orthorhombic NbP2V (space group No. 44), ε_biax = -1.5% in the (001) plane by PBE → mean Fermi velocity 2.585 10⁵ m/s, energy relative to the unstrained cell 7.492 meV/atom, mean in-plane stress, positive in tension -5.392 GPa
hexagonal CuNi (space group No. 187) by PBEsol → mean Fermi velocity 3.553 10⁵ m/s
tetragonal Al2TaTi (space group No. 123) by PBE (remark: doubtful) → mean Fermi velocity 3.724 10⁵ m/s
silver by r2SCAN → mean Fermi velocity 14.66 10⁵ m/s, melting point 1000 K; vs experiment: melting point 1234 K
L21 AlCo2Fe, uniaxial [001] strain of +0.5% by PBE+rVV10L → mean Fermi velocity 6.397 10⁵ m/s, largest spin moment on one atom 2.750 μB; vs experiment: CoFe0.5Al0.5 (Pm-3m): ordered moment 2.68 μB (film, 10 nm, for Fe, 300 K, XMCD sum rules)
B2 rhodium aluminide by r2SCAN (remark: doubtful) → mean Fermi velocity 5.615 10⁵ m/s
B2 AuZn by PBE (remark: doubtful) → mean Fermi velocity 15.88 10⁵ m/s
orthorhombic Ag2CoCu (space group No. 25), ε_biax = -3% in the (001) plane by PBEsol (remark: doubtful) → mean Fermi velocity 2.845 10⁵ m/s